## AgBiBr4 [P2/c]
HSE06 results
theoretical bandgap: 2.86 eV

## Ca7Ce8Re8AuH48 [R3m]
HSE06 results
theoretical bandgap: 0.44 eV

## TlBS2 [R-3m]
r²SCAN results
theoretical bandgap: 2.08 eV

## Ag8GaAl7S16 [I-4]
G0W0 with spin-orbit coupling results
theoretical bandgap: 3.33 eV

## AgCuHgGeTe4 [I-4]
HSE06+D3 results
theoretical bandgap: 0.41 eV

## PbW17Se36 [P-6m2]
HSE06 results
theoretical bandgap: 0.59 eV

## HfZr2Se6 [P-3m1]
HSE06+D3 results
theoretical bandgap: 0.60 eV

## B1 PbTe
HSE06 results
theoretical bandgap: 1.15 eV
observed: band gap 0.19 eV (rock salt, 4 K, earlier experiment)

## Cu3VSe4 [P-43m]
HSE06 results
theoretical bandgap: 1.77 eV

## K3GaS3 [P21/c]
r²SCAN results
theoretical bandgap: 3.38 eV

## LaGeBO5 stillwellite [P31]
an optimally tuned hybrid with spin-orbit coupling results
theoretical bandgap: 7.21 eV

## CsK2Sc(PO4)2 [P-3m1]
HSE06 results
theoretical bandgap: 6.15 eV